DFT results

ordered GaSb<sub>0.25</sub>As<sub>0.75</sub> (P3m1), neutral missing Ga atom (site 4 of 4), 32 atoms/cell / RPBE+D3 (remark: doubtful) / total spin moment per cell 0.000 μ_B / largest local magnetic moment (spin contribution) 0.000 μ_B
KCl (potassium chloride) / PET-OMAD-S (machine-learned potential) / cell volume per atom 30.4 Å³/atom; vs experiment: volume = 31.08 Å³/atom (298 K, diffraction)
SnHfZr<sub>2</sub>Pb<sub>4</sub>O<sub>12</sub> (I4mm) / GGA-PBE / electron effective mass m* 0.34 m_e
merenskyite (palladium ditelluride), (11-20) face, slab thickness = 8.1 Å / PET-OMAD-S (machine-learned potential) / surface energy γ 0.73 J m-2
BiFeO<sub>3</sub> (bismuth ferrite) (R3c), (11-20) face, slab thickness = 5.5 Å / GGA-PBEsol (remark: not the ground state) / net magnetic moment μ 0.75 μ_B/atom
alpha-cristobalite silica (P4<sub>1</sub>2<sub>1</sub>2) / LDA / cell volume per atom 13.8 Å³/atom; vs experiment: volume = 14.11 Å³/atom (10 K, diffraction)
Tl (P63/mmc), (0001) surface, 11.1 Å film / GGA-PBEsol (remark: doubtful: it includes the strain energy of another functional's geometry) / surface energy γ 0.36 J m-2; vs experiment: Tl (phase not stated): mean surface energy = 0.56 J/m² (553 K)
ordered W<sub>0.5</sub>Mo<sub>0.5</sub>(001) (Imma), slab thickness = 17.8 Å / LDA / computed band-gap energy 0.00 eV
Sb<sub>6</sub>Se<sub>4</sub>Te<sub>5</sub> (P1), neutral Se on the Te site (site 5 of 5), 30 atoms/cell / SCAN / computed energy gap between occupied and unoccupied states 0.091 eV
wurtzite Si<sub>0.5</sub>Ge<sub>0.5</sub> (P6<sub>3</sub>mc), neutral missing Ge atom, 48-atom host supercell, Ge-rich regime / PET-OMat-S (machine-learned potential) / E<sub>form</sub> 3.41 eV
MgTiO<sub>3</sub> (magnesium titanate) (C2/m), neutral missing Ti atom, relative to the pure elements, supercell of 30 atoms / r²SCAN / E<sub>form</sub> 15.21 eV
Ba2SrTi3O9 (P4mm), neutral O vacancy (site 4 of 6), 30-atom cell / GGA-PBEsol / largest displacement of a host atom 0.270 Å
CuGaTe<sub>2</sub> (copper gallium telluride) (R-3m) / PET-OMat-S (machine-learned potential) / E<sub>f</sub> -0.09 eV per atom; vs experiment: CuGaTe2 (I-42d): formation enthalpy = -0.4358 eV/atom
TiSSe (P3m1), neutral missing Ti atom, 27 atoms/cell / LDA / DOS within ~0.4 eV of E<sub>F</sub> 0.348 states/eV per atom
pyrite copper disulfide, neutral S interstitial, 24-atom host supercell, S-rich regime / PET-OMAD-S (machine-learned potential) / E<sub>form</sub> 2.78 eV
SnGeHf<sub>2</sub>O<sub>6</sub>, Zr replacing Hf in a sheet, 1 of 6 replaced / PBE0@PBE (remark: doubtful) / ionisation energy 6.98 eV
NbTaAl<sub>2</sub>O<sub>8</sub> (Cm) / r2SCAN+rVV10 (remark: doubtful: it includes the strain energy of another functional's geometry) / excess enthalpy over a mechanical mixture of Cmc21 AlTaO<sub>4</sub> and Cmc21 AlNbO<sub>4</sub> 1.302 meV/atom
Cd2PCl, (11-20) film, about 9 Å thick (on the ordered crystal's own axes), with Sb for the outermost P / HSE06@PBE / electron affinity χ 3.97 eV
LuSc3Ga2Al2O12 (R3) / GGA-PBE / bulk modulus B<sub>0</sub> 165 GPa
grattarolaite (Fe<sub>3</sub>PO<sub>7</sub>), neutral Cu in an interstitial position, 33 atoms/cell / GGA-PBEsol (remark: not the ground state; doubtful) / computed energy gap between occupied and unoccupied states 0.000 eV
In<sub>2</sub>NP(110) (Pmc2<sub>1</sub>), slab thickness = 13.3 Å / GGA-PBEsol / electron affinity χ 4.74 eV
AuNa<sub>2</sub>(101) (I4/mcm), slab thickness = 6.5 Å / LDA / DOS within ~0.2 eV of E<sub>F</sub> 0.323 states/eV per atom
WTa(100) (Cmmm), slab thickness = 8.0 Å / PET-MAD-S 1.6 (machine-learned potential) / surface energy γ 3.54 J m-2
NiCoGeSi(001) (P2<sub>1</sub>), slab thickness = 4.5 Å / GGA-PBEsol / computed band-gap energy 0.00 eV
GaIn<sub>2</sub>N<sub>2</sub>As (C2) / GGA-PBEsol / DOS within ~0.4 eV of E<sub>F</sub> 0.161 states/eV per atom
brucite-type CdH<sub>2</sub>O<sub>2</sub>, two-dimensional crystal, 4-layer / rev-vdW-DF2 / ionisation energy 4.47 eV
Sn<sub>2</sub>CuPt(10-10) (P-3m1), slab thickness = 7.0 Å / LDA / average nearest-neighbor distance ⟨d<sub>NN</sub>⟩ 2.600 Å / extent of the slab's atomic coordinates along the surface normal 5.536 Å / shortest interatomic distance d<sub>min</sub> 2.590 Å
kotulskite (palladium monotelluride) / AM05 / DOS within ~0.4 eV of E<sub>F</sub> 0.500 states/eV per atom
gamma-TaNO / MACE-MPA-0 (machine-learned potential) / E<sub>f</sub> -2.04 eV per atom
Al4Se3S (Cm), neutral Al-on-S antisite, 32-atom cell / LAK / total spin moment per cell 1 μ_B / largest local magnetic moment (spin contribution) 0.084 μ_B
ordered In<sub>0.75</sub>Ga<sub>0.25</sub>P (Amm2) / r2SCAN+D3(BJ) / cell volume per atom 24.0 Å³/atom
C11b NbSi2 (I4/mmm), Mo substituting for Nb, 1 in 9 / GGA-PBE (remark: doubtful: it includes the strain energy of another functional's geometry) / energy of substitution -0.15 eV